## tetragonal GdSeS (P4/nmm)
DFT (PBE) results
theoretical energy band gap: 0.0 eV

## ZrTi2N3 (Immm)
MACE-MPA-0 (machine-learned potential) results
atomic volume: 11 A^3/atom

## BePS3, atomically thin sheet
DFT (PBEsol) results
ionization energy: 6.0 eV

## tetragonal CaHg2Sb2 (I4/mmm)
PBE+D3(BJ) results
remark: doubtful
length of lattice vector c: 16.25 Å

## monoclinic ordered Hf0.25Ti0.75Si (P21/m), P21/m atomic arrangement with 40% mixed pairs
DFT (r2SCAN) results
density of states N(E) averaged over approximately E_F ± 0.4 eV: 0.350 states/eV per atom
total energy with respect to the P21/m configuration with 30% unlike-atom pairs: -1.389 meV/atom

## corundum-type In2O3 (R-3c)
DFT (PBE) results
ΔH_f: -1.5 eV atom⁻¹
experimental value: formation enthalpy -925.92 kJ/mol (α, 298 K)

## rhombohedral ordered Hf0.25Zr0.75S2 (R-3m)
MACE-MPA-0 (machine-learned potential) results
softest optical mode frequency at q = 0 (negative if unstable): 39.72 cm-1

## Ba3Al2In2 (Immm)
vdW-DF-C09 results
density of states N(E) averaged over approximately E_F ± 0.2 eV: 1.124 states/eV per atom
Hill-averaged shear modulus G_H: 11.22 GPa
Hill Young's modulus E_H: 29.87 GPa
ν (Hill average): 0.331
longitudinal sound velocity v_l (polycrystalline): 3.086 km s⁻¹
polycrystalline transverse sound velocity: 1.550 km s⁻¹

## hexagonal Ga2NP (P-6m2), in the Al2NP lattice
DFT (r2SCAN) results
theoretical energy band gap: 0.0 eV

## MgCd2Zn3O6 (R3)
DFT (PBE) results
ΔH_f: -1.5 eV atom⁻¹

## orthorhombic ordered In0.5Ga0.5Se (I222)
RPBE results
softest optical mode frequency at q = 0 (negative if unstable): -37.76 cm-1

## GaVC2 (R3m)
AM05 results
remark: doubtful: it includes the strain energy of another functional's geometry
ΔH_f: 0.4 eV atom⁻¹

## Ti4Nb4C5 (Cm), +3.6% biaxial strain in the (001) plane
DFT (PBE) results
atomic volume: 13 A^3/atom

## monoclinic B6N5P (Cm), +2% biaxial strain parallel to (010)
DFT (r2SCAN) results
m_e*: 0.47 m_e

## tetragonal ordered CdS0.5Te0.5 (P-4m2)
DFT (PBE) results
softest optical mode frequency at q = 0 (negative if unstable): 42.20 cm-1

## orthorhombic OsMnO4 (Cmmm)
PET-OMat-S (machine-learned potential) results
remark: doubtful: it relaxed to a cell whose proportions differ from the given one's by over 8%
Hill-averaged shear modulus G_H: 60.56 GPa
Hill Young's modulus E_H: 155.9 GPa

## trigonal ordered In0.75Ga0.25Se (P3m1), -0.5% biaxial strain parallel to (11-20)
HSE06@PBE results
theoretical lowest direct band-gap energy E_dir: 0.945 eV

## rhombohedral Ni4AuCuSn2 (R-3m)
PET-OMat-S (machine-learned potential) results
softest optical mode frequency at q = 0 (negative if unstable): 67.11 cm-1

## 2H-tungsten diselenide, +2.4% biaxial strain parallel to (0001)
GW (G₀W₀@PBE) results
theoretical energy band gap: 1.2 eV
experimental value: unstrained WSe2 (2H, P63/mmc): band gap 1.2 eV (bulk, indirect)

## tetragonal rubidium tetrafluoroaluminate (RbAlF4) (P4/mmm)
DFT (PBE) results
atomic volume: 15 A^3/atom
experimental value: volume 14.07 Å³/atom (diffraction)

## rhombohedral AgCuAl (R3m)
DFT (PBE) results
ΔH_f: 0.0 eV atom⁻¹

## orthorhombic ordered Ba0.5Sr0.5Hf0.5Zr0.5O3 (Pmmm)
DFT (PBE) results
remark: doubtful
directionally averaged hole effective mass (harmonic mean): 1.278 m_e

## orthorhombic ordered Cd0.5Mg0.5S0.5Se0.5 (Pmm2)
MACE-MPA-0 (machine-learned potential) results
bulk modulus B_0: 47 GPa

## AlMoRhCo (Pmmm), at 7.5 GPa
DFT (r2SCAN) results
density of states N(E) averaged over approximately E_F ± 0.2 eV: 0.832 states/eV per atom
average electron speed at the Fermi level: 3.199 10⁵ m/s
degree of spin polarisation around E_F: 13.47 %
max. atomic spin moment m_s: 1.508 μ_B

## orthorhombic ordered In0.25Ga0.75P (Amm2)
PBEsol0 results
theoretical lowest direct band-gap energy E_dir: 2.343 eV

## hexagonal NbW3S8 (P63/mmc)
PBE+D3(BJ) results
atomic volume: 18 A^3/atom

## In5GaSe6, atomically thin sheet, in-plane ε_xx = ε_yy = -1.5%
PBE0@PBE results
theoretical energy band gap: 3.1 eV

## trigonal TlGaAlSb3 (P3m1)
DFT (PBEsol) results
mass per unit volume: 5.876 g/cm3
mean NN distance: 2.693 Å
a: 4.455 Å
length of lattice vector c: 10.96 Å
avg. NN distance at the Tl site (4 neighbors): 2.817 Å

## RhPd (P4/mmm), -3.6% uniaxial strain along [110], other dimensions held
DFT (PBEsol) results
remark: without LO-TO splitting
ω_max(Γ): 254 cm-1

## CPb2O6 (C2)
DFT-LDA results
remark: doubtful: the gap is so narrow that the bands may be crossed or inverted
theoretical lowest direct band-gap energy E_dir: 0.430 eV

## monoclinic CuMnSeTe (Cm)
DFT (PBEsol) results
density of states N(E) averaged over approximately E_F ± 0.4 eV: 0.378 states/eV per atom
max. atomic spin moment m_s: 3.668 μ_B

## WSe3 (P4/ncc), -1.5% biaxial strain in the (001) plane
GFN1-xTB (tight binding) results
remark: doubtful: it relaxed to a cell whose proportions differ from the given one's by over 8%
m_e*: 0.93 m_e